We ran LDA on LaYS3 [P3m1, No. 156] (+1% [11-20] uniaxial strain) and found that its computed bandgap energy is 1.95 eV. When unstrained LaYS3 (P21/m) is measured, the band gap is 2.0 eV (at an unstated temperature). We ran RPBE on TiZr2TaSe8 [C2/m, No. 12] (under biaxial strain of +1.5% in the (100) plane) and found that its computed bandgap energy is 0.00 eV. When Y2RuMnO6 [Fm-3m, No. 225] is calculated with LDA, the computed bandgap energy is 0.00 eV. When LuAlHfO5 [Amm2] (at 6 GPa) is calculated with mBJ (remark: doubtful: the pseudopotential, basis or grid may have caused an error), the computed bandgap energy is 5.28 eV. When ordered Sn0.75Ge0.25O2 [Pmm2, No. 25] is calculated with r2SCAN, the computed bandgap energy is 1.19 eV. When GeBiSb3Te7 [P3m1] is calculated with PW91, the computed bandgap energy is 0.23 eV. We ran HSE03 on Nb3AsP2 [C2, No. 5] and found that its computed bandgap energy is 0.00 eV. We ran PBE on Hf2SiC [P4/mmm, No. 123] and found that its computed bandgap energy is 0.00 eV.